{"compound": "Ni2CuAl", "space_group": "I4/mmm, no. 139", "method": "mBEEF", "mean atomic volume [Å^3/atom]": 11.1}
{"compound": "Sc2GeSe4", "space_group": "R-3m", "method": "PET-OMat-S+D3(BJ) (machine-learned potential)", "mean atomic volume [Å^3/atom]": 24.8}
{"compound": "InSbTe4", "space_group": "C2/m, no. 12", "method": "SevenNet-l3i5 (machine-learned potential)", "mean atomic volume [Å^3/atom]": 31.9}
{"compound": "ScGa2AlN4", "space_group": "Amm2, no. 38", "system": "uniaxial strain ∥ [100]: -0.75%", "method": "DFT-PBEsol", "mean atomic volume [Å^3/atom]": 11.8}
{"compound": "MgZrRh", "space_group": "P4/nmm", "method": "DFT-r2SCAN", "mean atomic volume [Å^3/atom]": 18.2}
{"compound": "HfGe2", "space_group": "P6222, no. 180", "method": "DFT-PBEsol", "mean atomic volume [Å^3/atom]": 17.2, "measured": "HfGe2 (Cmcm): volume = 18.03 Å³/atom (diffraction)"}
{"compound": "SnHgZn3S3Te2", "space_group": "Cm, no. 8", "method": "r2SCAN+rVV10", "mean atomic volume [Å^3/atom]": 25.4}
{"compound": "MoIrAl", "space_group": "Imma", "method": "r2SCAN+SOC", "mean atomic volume [Å^3/atom]": 14.7}
{"compound": "Pt5SnSi", "space_group": "P4/mmm, no. 123", "method": "SevenNet-0 (machine-learned potential)", "mean atomic volume [Å^3/atom]": 16.4}
{"compound": "Au2Ga2Te3Se", "space_group": "C2, no. 5", "system": "(001) biaxial strain, ε = -3.6%", "method": "r2SCAN+D3(BJ)", "mean atomic volume [Å^3/atom]": 27.2}
{"compound": "Pd2InAl", "space_group": "P4/mmm, no. 123", "method": "DFT-HSE06", "mean atomic volume [Å^3/atom]": 15.8}
{"compound": "La2PdCuGe2", "space_group": "P-6m2, no. 187", "system": "6 GPa", "method": "DFT-r2SCAN", "mean atomic volume [Å^3/atom]": 21.3}
{"compound": "VCrNi8", "space_group": "P4/m, no. 83", "system": "(001) biaxial strain, ε = +1.2%", "method": "DFT-HSE06", "mean atomic volume [Å^3/atom]": 10.7}
{"compound": "CsTlCu2Br2Cl2", "space_group": "C2, no. 5", "method": "PET-OMAD-S (machine-learned potential)", "mean atomic volume [Å^3/atom]": 31.4}
{"compound": "Sc2PBi", "space_group": "P63/mmc, no. 194", "system": "(11-20) biaxial strain, ε = +1%", "method": "OFR2", "mean atomic volume [Å^3/atom]": 22.3}
{"compound": "Ru3Zn", "space_group": "P4/mmm", "method": "SCAN+rVV10", "mean atomic volume [Å^3/atom]": 13.3}
{"compound": "V3SnN", "space_group": "Pm-3m, no. 221", "method": "DFT-r2SCAN", "mean atomic volume [Å^3/atom]": 12.9}
{"compound": "Ru2CuAl3", "space_group": "Cmmm, no. 65", "method": "OFR2", "mean atomic volume [Å^3/atom]": 13.0}
{"compound": "AuBiOTe", "space_group": "Cmme", "method": "PET-MAD-S 1.6 (machine-learned potential)", "mean atomic volume [Å^3/atom]": 21.9}
{"compound": "Hf2ScN", "space_group": "P63/mmc, no. 194", "system": "uniaxial strain ∥ [11-20]: +1.2%", "method": "DFT-r2SCAN", "mean atomic volume [Å^3/atom]": 17.8}
{"compound": "IrTeCl", "space_group": "P3m1, no. 156", "method": "HSE06+D3(BJ)", "mean atomic volume [Å^3/atom]": 22.2}
{"compound": "PN2F5", "space_group": "P1, no. 1", "system": "3 GPa", "method": "SevenNet-l3i5+D3(BJ) (machine-learned potential)", "remark": "doubtful: it relaxed to a cell whose proportions differ from the given one's by over 8%", "mean atomic volume [Å^3/atom]": 14.2}
{"compound": "C2Si3", "space_group": "Cm", "method": "HSE12s", "mean atomic volume [Å^3/atom]": 11.6}
{"compound": "TaV2 Laves phase", "space_group": "Fd-3m, no. 227", "system": "uniaxial strain ∥ [110]: -1%", "method": "mBEEF", "mean atomic volume [Å^3/atom]": 14.6, "measured": "unstrained TaV2 (Fd-3m): volume = 15.29 Å³/atom (diffraction)"}